Calculated properties

Formula & Symmetry & System & Functional & Remark & Result & measured \\
\hline
SrWO4 & C2/c & Ni substituting for W, 1 in 4 & DFT (PBEsol) & doubtful: it relaxed to a cell whose proportions differ from the given one's by over 8% & substitution energy E_sub 10.77 eV & - \\
In2Cu2SeS3 & #5 & - & DFT (PBEsol) & doubtful: the gap is so narrow that the bands may be crossed or inverted & calculated band gap 0.02 eV & CuInSe0.5S1.5 (alloy, I-42d): band gap 1.33 eV (film, 295 K, optical transmission) \\
LaK3Br6 & #148 & (11-20) face, 4.1 Å film & hybrid DFT (HSE06) & - & valence band maximum below the vacuum level 6.66 eV & - \\
Ag3Zn3Al2 & C2/m & (010) surface, 11.4 Å film & DFT (r2SCAN) & - & mean distance to the closest neighbouring atom 2.651 Å; vertical distance between the film's topmost and bottommost nuclei 9.321 Å; minimum interatomic distance 2.568 Å & - \\
Sn2HfCa3N6 & #12 & - & DFT (LDA) & doubtful: it includes the strain energy of another functional's geometry & alloy formation enthalpy from the R-3m parent compounds CaHfN2 and CaSnN2 59.63 meV/atom & - \\
CoIrFe4Si2 & #115 & neutral point defect V_Ir, 32-atom cell, from the pure elements & DFT (PBEsol) & - & formation enthalpy 1.13 eV & - \\
RhMg2 & #139 & neutral point defect V_Mg, 27-atom cell & DFT (r2SCAN) & - & average nearest-neighbor outward relaxation at the defect site -0.021 Å; maximum change in position of a host atom 0.149 Å & - \\
VSe2 & - & point defect I_Se in a sheet, 12.5% I & HISS & doubtful & CBM depth below vacuum 5.01 eV & - \\
FeIrCaGe2 & #119 & - & SCAN+rVV10 & - & density of electronic states g(E) within roughly 0.4 eV on either side of the Fermi level 0.563 states/eV per atom; spin polarisation in the vicinity of the Fermi level -15.58 %; max. atomic spin moment m_s 2.764 μB & - \\
Zr5Zn & P4/mmm & (110) surface, 8.9 Å film & r2SCAN+rVV10+SOC & doubtful: it includes the strain energy of another functional's geometry & surface energy σ 1.79 J m-2 & - \\
MoWNb2 & #123 & neutral point defect V_Mo, 32-atom cell, from the pure elements & DFT (r2SCAN) & - & formation enthalpy 3.14 eV & - \\
CuAgCo & #12 & (100) face, 11.9 Å film & hybrid DFT (HSE06) & doubtful: the cells may be in different spin or electronic states, so their differences needn't come from the stated change & net magnetic moment μ 0.66 Bohr magnetons per atom & - \\
AlGa4NP4 & P1 & - & r2SCAN+D4 & doubtful: it includes the strain energy of another functional's geometry & alloy formation enthalpy from the I-4 parent compounds Al5NP4 and Ga5NP4 -7.630 meV/atom & - \\
benitoite-type BaSi4O9 & - & point defect Re_Si (4-fold site), 1 in 8 & DFT (PBEsol) & - & calculated ε(lowest unoccupied) − ε(highest occupied) 0.658 eV & - \\
Cu4FeSeS3 & #8 & - & DFT (r2SCAN) & - & ΔE_f -0.37 eV per atom & - \\
RuW2B2 & #127 & neutral point defect Ru_W, 30-atom cell & DFT (PBEsol) & - & density of electronic states g(E) within roughly 0.4 eV on either side of the Fermi level 0.525 states/eV per atom & - \\
AlZr3C & #63 & - & DFT (PBEsol) & - & ΔE_f -0.64 eV per atom & - \\
Bi2Sn2Ca & #63 & (001) face, 6.9 Å film & DFT (r2SCAN) & - & WF 3.75 eV & - \\
GaAlO3 & Cm & Hg substituting for Ga (site 2 of 3), 1 in 9 & rev-vdW-DF2 & - & total magnetization of the cell 1 μB; max. atomic spin moment m_s 0.214 μB & - \\
Al3CuIr2Ru2 & #166 & (10-10) face, 3.6 Å film & DFT (PBEsol) & - & WF 4.41 eV & - \\
In3Se2S & #156 & point defect I_Se (site 1 of 4), 1 in 12 & r2SCAN+D3(BJ) & - & length of lattice vector a 4.007 Å; unit-cell edge length c 25.05 Å; average nearest-neighbor distance at the 3-coordinate dopant site 2.997 Å; volume change per atom 2.123 % & - \\
MnCoO4 & C2/m & sheet, 1 layer & DFT (r2SCAN) & doubtful: it includes the strain energy of another functional's geometry & ΔE_f -1.45 eV per atom & - \\
Pd7SeTe8 & #156 & close pair & DFT (PBEsol) & - & density of electronic states g(E) within roughly 0.4 eV on either side of the Fermi level 0.526 states/eV per atom; E(pair) − E(isolated defects) -0.170 eV & - \\
SrSiO3 & #221 & point defect Pt_Si, 1 in 8 & DFT (LDA) & doubtful: it includes the strain energy of another functional's geometry & substitution energy E_sub 7.87 eV & - \\
SbTeBr & #156 & atomically thin sheet, 1 layer & HSE06+D3(BJ) & - & calculated direct gap E_g,dir 2.361 eV; orientationally averaged effective hole mass (harmonic average) 0.743 m_e & - \\
RhIr & #59 & neutral point defect V_Ir, 32-atom cell & DFT (r2SCAN) & - & density of electronic states g(E) within roughly 0.4 eV on either side of the Fermi level 1.092 states/eV per atom & - \\
Rh3MgCa2 & - & (10-10) slab, about 10 Å thick (on the ordered crystal's own axes), with La for the outermost Ca & DFT (PBEsol) & - & mean distance to the closest neighbouring atom 2.731 Å; thickness between the outermost atoms 8.111 Å; distance from a substituted site to the nearest host atom in the film 2.903 Å & - \\
Y3C & #166 & (11-20) face, 3.5 Å film & r2SCAN+SOC & - & density of electronic states g(E) within roughly 0.2 eV on either side of the Fermi level 0.810 states/eV per atom & - \\
CdZn4Se2Te3 & Cm & (010) surface, 6.3 Å film & optB88-vdW & - & calculated direct gap E_g,dir 1.630 eV & - \\
BiHgBaRb & #216 & (110) face, 11.9 Å film & SCAN & - & valence band maximum below the vacuum level 2.81 eV & - \\
Sn2Ge7Si3 & #8 & - & BLYP & doubtful: it includes the strain energy of another functional's geometry & ΔE_f 0.16 eV per atom & - \\
Al3Cu7Ag2 & #44 & (010) face, 16.6 Å film & hybrid DFT (HSE06) & - & WF 4.37 eV & - \\